Calculated properties

barium tungsten fluoride BaWF6 (R-3m) by PET-MAD-S 1.6 (machine-learned potential) -> volume 15 Å³ per atom
15R-SiC (R3m), -0.8% uniaxial strain along [11-20] by Tersoff (force field) -> volume 10 Å³ per atom; vs observed: unstrained SiC (P3m1): volume 10.35 Å³/atom (diffraction)
K2SrPb2Se4 (C2/m) by DFT-r2SCAN -> volume 33 Å³ per atom
BaZn2Sn (R-3m) by WC -> volume 26 Å³ per atom
Mn2CoSn (F-43m), -1% biaxial strain in the (111) plane by MS-PBEl -> volume 15 Å³ per atom
Ta-Ru-Rh-Al compound TaRuRhAl (I-4m2) by PET-OMAD-S (machine-learned potential) -> volume 14 Å³ per atom
Nb-V-Mn compound Nb2VMn3 (P4/mmm), (110) in-plane biaxial strain of +3% by DFT-HSE06 -> volume 14 Å³ per atom
Ag2TeF6 (R-3) by HSE06+D3(BJ) -> volume 16 Å³ per atom
lithium palladium arsenide LiPd5As (P4/mmm) by optB86b-vdW -> volume 15 Å³ per atom
Pb6SnSe7 (I4/mmm) by SevenNet-0 (machine-learned potential) -> volume 30 Å³ per atom
NOIF4 (I4cm), P = 3 GPa by rVV10 -> volume 15 Å³ per atom
Co-Cu-Al compound CoCuAl5 (Cm) by DFT-PBEsol -> volume 14 Å³ per atom
Al3GaS4Te2 (Cm) by MS1 -> volume 26 Å³ per atom
Mo-V-W compound MoVW2 (F-43m) by PET-OMAD-S (machine-learned potential) -> volume 15 Å³ per atom
magnesium silver aluminum selenide Mg2AgAlSe4 (I-42m) by DFT-PBEsol -> volume 25 Å³ per atom
zinc indium gallium selenide Zn3InGaSe6 (R3m) by MACE-MPA-0 (machine-learned potential) -> volume 26 Å³ per atom